{"compound": "Ba-doped GaN", "method": "VASP (HSE06 on PBE+U geometries)", "defect level position above Ev [eV]": 1.312, "hole capture barrier height [eV]": 0.401, "log10 hole capture coefficient [cm³/s]": -10.2, "radiative electron trapping coefficient [10⁻¹³ cm³/s]": 0.0751}
{"compound": "Tl2SiP2", "space_group": "Ibam", "method": "r2SCAN+rVV10", "crystal density [g/cm^3]": 6.64, "E_hull (compound itself excluded from the hull) [meV per atom]": 87, "atomisation energy per atom [eV atom⁻¹]": 3.34, "density of states at the Fermi level [per eV per atom]": 0.17}
{"compound": "full-Heusler Ru2TiSi", "experimental value": "band gap 0.24 eV (polycrystal)", "method": "r2SCAN+rVV10", "theoretical energy gap [eV]": 0.09}
{"compound": "WSeBr", "space_group": "F-43m", "method": "HSE06+D3", "theoretical minimum vertical gap between the valence and conduction bands [eV]": 1.88, "crystal density [g/cm^3]": 9.13}
{"compound": "K4Pt2B", "space_group": "I4/mmm", "method": "r²SCAN", "ΔHf [eV atom⁻¹]": -0.19}
{"compound": "ZnGeO3", "space_group": "C2/m", "method": "HSE", "mean atomic volume [A^3/atom]": 15.4}
{"compound": "Pt on H-terminated Ge(110)", "method": "Our DFT code (LDA)", "electron barrier height [eV]": 0.608, "common logarithm of the midgap density of states (DOS) [per eV and cm²]": 14.60, "ideal work of adhesion [J/m2]": 3.44}
{"compound": "40 µm of 3C-AlGaN2, doped to 2e15 cm⁻³", "method": "GGA-PBEsol", "energy relative to the constituent binaries [meV per atom]": 16.0}